First-principles data

| crystal | space group | system | experiment | method | remark | result |
|---|---|---|---|---|---|---|
| PtW5 | Cmmm, orthorhombic | - | - | HSE06 | - | enthalpy of formation 0.1 eV per atom |
| Al2NiRuTi2 | P-6m2, hexagonal | - | - | LAK | doubtful: it includes the strain energy of another functional's geometry | enthalpy of formation -0.5 eV per atom |
| Cd2BaRb2O4 | C2/m, monoclinic | - | - | MACE-MPA-0+D3(BJ) (machine-learned potential) | - | mean atomic volume 22 A^3/atom |
| ZnMg4S2Se3 | Imm2, orthorhombic | - | - | LMBJ | - | calculated smallest direct gap 3.945 eV |
| Ta2PbBa3O9 | P-3m1, trigonal | - | - | HSE06 | - | lowest zone-centre optic mode frequency (negative when imaginary) -100.5 1/cm |
| α-cadmium diphosphide | - | -2.4% (001) biaxial strain | unstrained CdP2 (P43212): band gap 2.02 eV (single crystal, 293 K) | M05-2X | - | calculated band gap 3.9 eV |
| Sn3Si2 | R3m, rhombohedral | - | - | optB88-vdW | - | mean atomic volume 30 A^3/atom |
| MgPbSn2Te4 | P2/m | - | - | PBEsol | - | enthalpy of formation -0.4 eV per atom |
| Ba2H2O2ClBr | P3m1, trigonal | - | - | HSE06 | - | ρ 3.814 g/cm3; mean nearest-neighbour distance 1.916 angstrom; a 4.468 angstrom; lattice parameter c 10.68 angstrom; mean Ba-site bond distance (CN = 3) 2.662 angstrom |
| L10 VIr | P4/mmm | - | volume 14.00 Å³/atom (diffraction) | HSE06 | - | mean atomic volume 13 A^3/atom |
| GaZnIr2 | Fm-3m, cubic | - | - | rSCAN | - | DOS within ~0.2 eV of EF 0.224 states/eV per atom; Fermi velocity averaged over the Fermi surface 10.46 10⁵ m/s |
| AuK4RbAs2 | R-3m, rhombohedral | - | - | MACE-MPA-0+D3(BJ) (machine-learned potential) | - | incompressibility 21 GPa |
| AuPd2Sn2Sb | R-3m | on the lattice of AuIn2Sn2Sb | - | rMS-RPBEl | doubtful | DOS within ~0.2 eV of EF 0.535 states/eV per atom |
| Y2C3N6 | C2/m, monoclinic | - | - | r2SCAN | - | arithmetic mean of the Voigt and Reuss shear moduli 46.67 GPa; E_VRH 122.6 GPa; VRH Poisson's ratio 0.314; longitudinal wave speed cL in a polycrystal 6.982 km s⁻¹; transverse sound velocity vt of the polycrystalline aggregate 3.637 km s⁻¹ |
| AlAgSSe | I2_12_12_1, orthorhombic | - | - | r2SCAN | - | a 5.763 angstrom; unit cell dimension b 5.959 angstrom; lattice parameter c 10.63 angstrom; ρ 4.474 g/cm3; mean nearest-neighbour distance 2.372 angstrom |
| MoSnS4 | Cm, monoclinic | in the unit cell of SnMoSe4 | - | HSE06 | - | DOS within ~0.2 eV of EF 0.221 states/eV per atom |
| W2BiCuO8 | P1, triclinic | -0.5% (001) biaxial strain | - | r2SCAN | - | strain energy Es 0.397 meV atom⁻¹; average in-plane stress (σxx + σyy)/2 (tensile > 0) -0.947 GPa |
| ZnMgSi2P4 | I-4, tetragonal | - | - | r2SCAN | - | mean atomic volume 20 A^3/atom |
| Zn2Sr3P4 | C2/m, monoclinic | - | - | PBEsol+D3(BJ) | doubtful: it includes the strain energy of another functional's geometry | enthalpy of formation -0.9 eV per atom |
| L10 FeNi | P4/mmm, tetragonal | uniaxially strained by -1.5% along [100] | - | PBEsol | without LO-TO splitting | top zone-centre optical mode 302 1/cm |
| orthorhombic CsPbBr3 | Pnma | -1.2% uniaxial strain along [100] | - | LDA | - | strain energy Es 0.286 meV atom⁻¹; applied uniaxial stress (σ > 0 for tension) -0.225 GPa |
| Ga2CuAu4Y | P4/mmm, tetragonal | - | - | HISS+SOC | - | DOS within ~0.2 eV of EF 0.310 states/eV per atom |
| Al4PAs3 | P-4m2, tetragonal | +1% (001) biaxial strain | - | r2SCAN | - | mean atomic volume 22 A^3/atom |
| Pb3O4 | Pbam | +1.5% uniaxial strain along [010] | unstrained Pb3O4 (P42/mbc): static permittivity 20 (powder, 300 K, dielectric measurement) | PBEsol | - | static dielectric constant 28 |
| NbLaSr2O6 | Fm-3m, cubic | - | - | r2SCAN | - | calculated band gap 3.6 eV |
| AlSc2LaN4 | Pmmm, orthorhombic | - | - | PBEsol | - | mean atomic volume 12 A^3/atom |
| Zn2LiNaRb2Se4 | C222, orthorhombic | - | - | r2SCAN | - | mean atomic volume 26 A^3/atom |
| Cd2SPo | I-42d | - | - | vdW-DF2 | - | enthalpy of formation -0.5 eV per atom |
| Al4Ni5Ta | P4/mmm, tetragonal | - | - | PBEsol | - | DOS within ~0.2 eV of EF 0.549 states/eV per atom; arithmetic mean of the Voigt and Reuss shear moduli 65.33 GPa; E_VRH 175.3 GPa; C11 214.2 GPa; C12 178.3 GPa; C13 159.6 GPa |
| LaFCl2 | R3m | - | - | r2SCAN+D3(BJ) | - | mean atomic volume 24 A^3/atom |
| PtTa | P4/mmm, tetragonal | - | - | EAM (force field) | doubtful: it relaxed to a cell whose proportions differ from the given one's by over 8% | mean atomic volume 17 A^3/atom |
| NdCsO2 | R-3m, rhombohedral | P = 2 GPa | - | vdW-DF2 | - | magnetic moment 0.8 μB per atom |